Zr4FeCu3 [No. 123], (110)-oriented surface, 6.8-Å-thick slab by DFT-PBEsol => work function 3.86 eV
wurtzite BP, Cr replacing B, 1/36 substitution by DD-r2SCANH => theoretical widest gap near the Fermi level 0.330 eV, theoretical gap between filled and empty levels 0.000 eV, net spin moment of the cell 3 μB, largest spin moment on one atom 2.933 μB [measured: undoped BP (F-43m): band gap 2.2 eV (powder, optical spectroscopy)]
WAs2 [No. 12], (010)-oriented surface, 4.9-Å-thick slab by DFT-r2SCAN => surface energy 1.48 J/m2
MnCr2S4 [No. 2] by v2-sregTM => largest spin moment on one atom 3.954 μB [measured: MnCr2S4 (Fd-3m): ordered moment 4.7 μB (powder, for Mn, 4.2 K, neutron diffraction)]
MgC2 [No. 136], Hf replacing Mg, 1/16 substitution by DFT-r2SCAN => theoretical widest gap near the Fermi level 2.155 eV, theoretical gap between filled and empty levels 0.306 eV
MgLaAu4Zn2 [No. 166], Mn replacing Mg, 1/4 substitution by DFT-HSE06 => density of states within about 0.4 eV of the Fermi level 0.375 states/eV per atom, spin polarisation near the Fermi level -1.46 %, net spin moment of the cell 4.486 μB, largest spin moment on one atom 4.509 μB
La6AlBi [P4/mmm] by DFT-r2SCAN => lattice constant a 5.017 Å, lattice constant c 10.14 Å
Mg7InCu2Ga2 [No. 23], small pair separation by r2SCAN+rVV10 (remark: doubtful: it includes the strain energy of another functional's geometry) => interaction energy of the pair (negative for attraction) 0.185 eV
SrPO3F [P21/c], H substituting for F, 1 in 4 by DFT-r2SCAN => lattice constant a 6.707 Å, lattice constant b 7.092 Å, lattice constant c 8.728 Å, mean distance from the doped site to its nearest neighbour 1.410 Å, change in volume per atom -0.444 %
CaIrInGa2Al [No. 51], (001)-oriented surface, 7.1-Å-thick slab by DFT-r2SCAN => mean distance to the nearest neighbour 2.696 Å, distance between the film's outermost nuclei 5.639 Å, shortest distance between two atoms 2.445 Å
MgTi4N5 [No. 71], (010)-oriented surface, 8.4-Å-thick slab by DFT-HSE06 => work function 2.61 eV
In2Ga3Al2N7 [No. 8] by DFT-r2SCAN => lattice constant a 10.81 Å, lattice constant b 3.244 Å, lattice constant c 9.756 Å
Fe3Pd13 [Amm2], Ag substituting for Pd (site 3 of 7), 1 in 26 by DFT-HSE06 (remark: doubtful) => net spin moment of the cell 27.91 μB
Ti3PdPt2Ge2Si [Amm2] by DFT-HSE06 (remark: doubtful: it includes the strain energy of another functional's geometry) => formation energy -0.91 eV/atom
ordered GaSe0.375S0.625 [No. 1], neutral Ga vacancy (site 1 of 8), periodic cell with 32 atoms by mTASK => largest spin moment on one atom 0.105 μB
Ba3Nb2TiO9 [No. 164], neutral Ba vacancy (site 1 of 2), 30-atom supercell, referenced to the pure elements by DFT-PBEsol => formation energy 3.73 eV
Sn6SiO8 [I-4m2], Na substituting for Sn, 1 in 12 by DFT-r2SCAN => substitution energy -0.47 eV
TiAg2 [P6/mmm] by PET-OMAD-S (machine-learned potential) => shear modulus (Hill average) 39.37 GPa, Young's modulus (Hill average) 106.3 GPa, elastic constant C11 204.3 GPa, elastic constant C12 122.1 GPa, elastic constant C13 41.56 GPa, elastic constant C33 250.0 GPa
ordered Cd0.2Hg0.4Zn0.4S [No. 160], (11-20)-oriented surface, 4.0-Å-thick slab by DFT-HSE06 => theoretical band gap 2.81 eV
rock-salt TaC [Fm-3m], neutral O interstitial, 32-atom cell, C-rich by DFT-PBEsol (remark: doubtful) => formation energy 2.19 eV
TiPdAu [No. 107], (100)-oriented surface, 8.3-Å-thick slab by DFT-HSE06 => density of states within about 0.2 eV of the Fermi level 0.477 states/eV per atom
ScRuIn [No. 189], (10-10)-oriented surface, 10.9-Å-thick slab by PBEsol+DMFT => largest lasting moment of a d shell in the paramagnet 0.117 μB, largest instantaneous moment of a d shell 1.487 μB, mass enhancement of the quasiparticles 1.096
HfTaNb [No. 107], (100)-oriented surface, 6.7-Å-thick slab by DFT-PBEsol => density of states within about 0.2 eV of the Fermi level 1.339 states/eV per atom
Pb2FeBiO6 [No. 12], (010)-oriented surface, 5.7-Å-thick slab by DFT (LDA) (remark: not the ground state) => largest spin moment on one atom 2.051 μB